Computed values

Within DFT-PBEsol, AgLaTe (P4/nmm, tetragonal) (+1.5% uniaxial strain along [100]) (remark: without LO-TO splitting) is found to have a top zone-centre optical mode of 147 cm^-1.

Within DFT-PBEsol, cubic boron arsenide (F-43m, cubic) (at 6 GPa) is found to have an atomic volume of 13.0 Å3/atom. Experimentally, BAs (F-43m) at ambient pressure has a volume of 13.63 Å³/atom (diffraction).

N2RuTa (Pmma, orthorhombic) was studied in MACE-MPA-0 (machine-learned potential), where its ΔH_f equals -0.36 eV/atom.

Within DFT (LDA), H6OsTh (R-3m, rhombohedral) is found to have an atomic volume of 8.2 Å3/atom.

GeSi3TiZr (C2, monoclinic) was studied in DFT-PBEsol, where its atomic volume equals 15.5 Å3/atom.

Within DFT-r2SCAN, ordered GeS0.6Se0.4 (R-3m, rhombohedral) is found to have an atomic volume of 20.6 Å3/atom.

LaOSn (P4/nmm, tetragonal) was studied in DFT-HSE06, where its atomic volume equals 23.3 Å3/atom.

Within DFT-HSE06, BaCuLiO4Sr (Pmmm, orthorhombic) is found to have a ΔH_f of -1.87 eV/atom.

Al8As3N5 (I-4m2) was studied in PET-OMat-S (machine-learned potential), where its longitudinal sound velocity v_l (polycrystalline) equals 7.130 km/s, its polycrystalline transverse sound velocity equals 3.716 km/s and its elastic Debye temperature θ_D equals 505.7 K.

AlCu2Rh (F-43m, cubic) was studied in MACE-MPA-0 (machine-learned potential), where its K_0 equals 161 GPa.

NiRuSn4 (R-3m, rhombohedral) was studied in r²SCAN+rVV10, where its density of electronic states g(E) within roughly 0.2 eV on either side of the Fermi level equals 0.432 states/eV per atom.

Within DFT-PBEsol, GeI3Tl (R-3, rhombohedral) is found to have an atomic volume of 39.5 Å3/atom.

Within rVV10, L12 Cu3Fe (remark: not the ground state) is found to have a softest optical mode frequency at q = 0 (negative if unstable) of 156.2 cm^-1.

Within SCAN, BaSbSi (P-6m2) (on the lattice of BaGeSi) is found to have a density of electronic states g(E) within roughly 0.2 eV on either side of the Fermi level of 0.440 states/eV per atom.

D019 Fe3Ga (+1.6% uniaxial strain along [0001]) was studied in DFT-r2SCAN, where its density of electronic states g(E) within roughly 0.2 eV on either side of the Fermi level equals 0.566 states/eV per atom, its near-E_F spin polarization equals -34.50 %, its maximum site-projected spin moment equals 2.633 μ_B, its strain energy equals 2.680 meV per atom and its uniaxial tensile stress (negative in compression) equals 4.198 GPa. When unstrained Fe3Ga (Fm-3m) is measured, the ordered moment is 2.5 μB (for Fe).

CaAuLiGe2 (I-4m2) was studied in HISS+SOC, where its calculated VBM–CBM gap equals 0.00 eV.

Within DFT-PBEsol, CrFeV2 (C2, monoclinic) (remark: doubtful: the cell and its end members may not have kept one structure) is found to have a formation energy referenced to the Imma phases of VCr and VFe of -18.92 meV per atom.

TaGe (Cmcm) was studied in MS-B86bl, where its ΔH_f equals -0.10 eV/atom.

cubic Laves phase LaNi2 was studied in DFT-PBEsol, where its density of electronic states g(E) within roughly 0.2 eV on either side of the Fermi level equals 0.588 states/eV per atom.

NiZn2 (P-3m1, trigonal) was studied in DFT-HSE06, where its softest optical mode frequency at q = 0 (negative if unstable) equals 90.20 cm^-1.

Within DFT-r2SCAN, spinel magnesium orthogermanate is found to have a softest optical mode frequency at q = 0 (negative if unstable) of 218.1 cm^-1, an orientation-averaged phonon thermal conductivity at 300 K of 36.40 W/(m K) and a mean phonon thermal conductivity κ_ph at 300 K, excluding phonon-isotope scattering of 38.09 W/(m K).

Within DFT-HSE06, CoInMnNi (F-43m, cubic) is found to have a calculated VBM–CBM gap of 0.00 eV.

Ga2HgSe2Te2 (C2, monoclinic) was studied in DFT-r2SCAN (remark: without LO-TO splitting), where its top zone-centre optical mode equals 237 cm^-1.

Within SG4, BaPt2Cd2 (I4/mmm) (at 3 GPa) is found to have a density of electronic states g(E) within roughly 0.2 eV on either side of the Fermi level of 0.407 states/eV per atom.

Ge2NbSi4Ta2 (C222, orthorhombic) was studied in AM05 (remark: doubtful: it includes the strain energy of another functional's geometry), where its ΔH_f equals -0.54 eV/atom.

Within DFT-HSE06, Zr3O2S (P63/mmc) (remark: doubtful: it includes the strain energy of another functional's geometry) is found to have a ΔH_f of -2.08 eV/atom.

HfO2 (hafnium oxide) (Pca21, orthorhombic) was studied in DFT-PBEsol, where its static ε_r equals 22.3. In the lab, HfO2 (orthorhombic ferroelectric, Pca21) shows a static permittivity of 30 (approximate value, polycrystalline film).

Within DFT-PBEsol, Al2GeO6Zn (R3, rhombohedral) is found to have a ΔH_f of -2.36 eV/atom.

Within DFT-r2SCAN, AlIr2YZr (I-4m2, tetragonal) (+2.4% uniaxial strain along [001], other dimensions held) is found to have a softest optical mode frequency at q = 0 (negative if unstable) of 78.37 cm^-1.

c-boron nitride was studied in rVV10, where its total energy with respect to the P63/mmc structure equals 93.89 meV per atom.

Within DFT-PBEsol, chalcopyrite magnesium germanium phosphide is found to have a softest optical mode frequency at q = 0 (negative if unstable) of 99.19 cm^-1.

Within PBEsol+U, NNd3Sr (Pm-3m, cubic) is found to have a net spin moment of 2.14 μB per atom.